pyrite-type ZnO2, +0.5% biaxial strain in the (110) plane
functional: DD-r2SCANH
remark: doubtful: the k-points may have missed a band edge, or a crossing of bands
computed bandgap energy: 5.8 eV
experiment: ZnO2 (Pa-3): band gap 4.6 eV (nanostructure, optical absorption)

PdSeO4 (space group C2/c), +1.2% uniaxial strain along [100]
functional: DD-RSH-CAM
computed bandgap energy: 5.5 eV

rock-salt TaC (space group Fm-3m), +1.5% shear strain between [001] and [110]
functional: HSE
computed bandgap energy: 0.0 eV

InLaTe2 (space group R3m)
functional: r²SCAN
computed bandgap energy: 0.8 eV

ordered ScTe0.5S0.5 (space group R3m), +2% biaxial strain in the (11-20) plane
functional: HSE
computed bandgap energy: 0.0 eV

PbAg2SrS4 (space group I-42m)
functional: HSE
computed bandgap energy: 0.0 eV

ordered Ge0.5Si0.5O2 (space group C2221)
functional: SCAN
computed bandgap energy: 5.1 eV

SnTe (space group P63/mmc)
functional: DFT-LDA
computed bandgap energy: 0.2 eV
experiment: SnTe (Fm-3m): band gap 0.18 eV

LuFrS2 (space group P63/mmc)
functional: DD-r2SCANH
computed bandgap energy: 3.7 eV

Ru3Si (space group Fm-3m), on the lattice of Fe3Si
functional: BLYP
computed bandgap energy: 0.0 eV

YScAu2Ge2 (space group P3m1)
functional: HSE12s+SOC
computed bandgap energy: 0.0 eV

AlGa3BP5 (space group R3m)
functional: HISS
computed bandgap energy: 2.0 eV